First-principles data

Crystal & Space group & Case & Functional & Remark & Calculated band gap [eV] & observed \\
\hline
BN & Fm-3m & - & HSE03 & - & 1.9 & BN (hexagonal, P63/mmc): band gap = 5.95 eV (single crystal, direct) \\
Ge$_{2}$As$_{2}$Te$_{5}$ & P$\bar{3}$m1 & at 6 GPa & HSE06 hybrid DFT & - & 0.0 & - \\
SnMgO2 & P4mm & - & HSE06@PBE & - & 2.2 & - \\
platinum(IV) selenide & - & isolated sheet & DFT (PBE) & - & 1.4 & - \\
ScGa2AlO6 & R3 & +3% shear strain between [0001] and [11-20] & DFT (PBE) & - & 3.4 & - \\
cubic strontium titanium trioxide & Pm$\bar{3}$m & +2% biaxial strain in the (110) plane, other dimensions held & GW (G0W0@PBE) & - & 3.0 & unstrained SrTiO3 (Pm-3m): band gap = 3.2 eV (bulk) \\
LiNbO3-type magnesium metastannate & - & - & GW (G0W0@PBE) & - & 4.1 & MgSnO3 (phase not stated): optical gap = 3.38 eV (film, direct allowed, spray-deposited from 1:1 Mg:Sn solution, annealed at 500 C, Tauc plot) \\
NaLiAsPN4 & I-4 & -0.75% uniaxial strain along [001] & HSE06@PBE & - & 5.5 & - \\
InGa3Te4 & P3m1 & - & GW (G0W0@PBEsol) & doubtful: the step to a band edge, which was taken from another method's bands, may not hold here & 0.6 & - \\
LiKS & P6$_{3}$/mmc & - & r2SCAN meta-GGA & - & 3.4 & - \\
NbK$_{3}$O$_{8}$ & I$\bar{4}$2m & on the lattice of Rb3NbO8 & DFT-LDA & - & 2.7 & - \\
NiPt$_{3}$GeSi$_{3}$ & Pm & +2% uniaxial strain along [100], other dimensions held & r2SCAN meta-GGA & - & 0.0 & - \\
anatase titanium(IV) oxide & I4$_{1}$/amd & - & HSE06 hybrid DFT & - & 3.6 & band gap = 3.21 eV (anatase) \\
HfSeO & - & isolated sheet, +2% biaxial strain in its plane & DFT (PBE) & - & 1.5 & - \\
hexagonal ordered InGa0.5Al0.5O3 & P-6m2, No. 187 & at p = 4 GPa & GW (G0W0@PBEsol) & - & 4.0 & - \\
vacancy-ordered double perovskite cesium hexachloroplatinate(IV) & - & - & HSE06@PBE & - & 3.4 & optical gap = 2.16 eV (powder) \\
Ruddlesden-Popper HfSr$_{2}$O$_{4}$ & I4/mmm & +1.6% biaxial strain in the (100) plane, other dimensions held & DFT-LDA & - & 3.5 & - \\
Ti$_{2}$S$_{3}$Se & - & isolated sheet, on the lattice of Hf2S3Se & HSE06 hybrid DFT & doubtful: the cells may differ in a second way, such as a distortion that only some of them made, so their differences needn't come from the stated change & 1.4 & - \\
PbSiP2 & R3m & at 2 GPa & HSEsol & - & 0.3 & - \\
sodium tetrathioarsenate & P$\bar{4}$2$_{1}$c & +1.2% biaxial strain in the (100) plane & DFT (PBE) & - & 1.5 & - \\
magnesium monoxide & Fm$\bar{3}$m & +3% uniaxial strain along [111], other dimensions held & DFT-LDA & - & 4.6 & unstrained MgO (rocksalt, Fm-3m): band gap = 7.77 eV (300 K) \\
titanium orthosilicate & F$\bar{4}$3m & - & GW (G0W0@PBE) & - & 7.1 & - \\
AlGa$_{3}$As$_{3}$Sb & P3m1 & +2.4% biaxial strain in the (10-10) plane, other dimensions held & PBE+D3 & - & 0.0 & - \\
Hf$_{2}$SnSiO$_{8}$ & Immm & - & PBE0@PBE & - & 4.7 & - \\